Simulation summary

- tellurium dioxide (TeO2) in Fdd2: r²SCAN+D4 cell volume per atom 15.6 Å^3/atom; vs measured: TeO2 (P41212): volume = 14.66 Å³/atom (diffraction)
- (101) scheelite strontium tungstate surface in I4_1/a, d_slab = 14.8 Å: HISS theoretical band gap 6.87 eV
- (10-10) Ga2PtMg6 surface in P-62m, d_slab = 6.7 Å: BEEF-vdW workfunction 4.19 eV
- Cu2NiO4 in Fddd: PBEsol D(E) averaged from about 0.4 eV below to about 0.4 eV above E_F 0.566 states/eV per atom, spin polarisation of the electronic states near the Fermi level -24.31 %, maximum local spin moment 1.337 μ_B
- (001) CsC2N5 surface in C2/c, d_slab = 6.0 Å: PBEsol E_surf 0.05 J/m²
- LiRbTe in P4/nmm: HSE06 G_Hill 11.30 GPa, polycrystalline Young's modulus (Hill) 28.26 GPa, second-order elastic constant C11 37.23 GPa, second-order elastic constant C12 9.18 GPa, second-order elastic constant C13 12.29 GPa, second-order elastic constant C33 28.30 GPa
- (010) WLiNa3O5 surface in P-1, d_slab = 11.4 Å: r²SCAN E_surf 0.86 J/m²
- Al2CuLiSe4 in I-42m: PBEsol second-order elastic constant C44 28.63 GPa, Voigt-Reuss-Hill Poisson ratio ν_VRH 0.321, polycrystalline longitudinal elastic wave velocity v_l 4.560 km s⁻¹, aggregate shear-wave velocity V_S 2.343 km s⁻¹, θ_D^el 279.8 K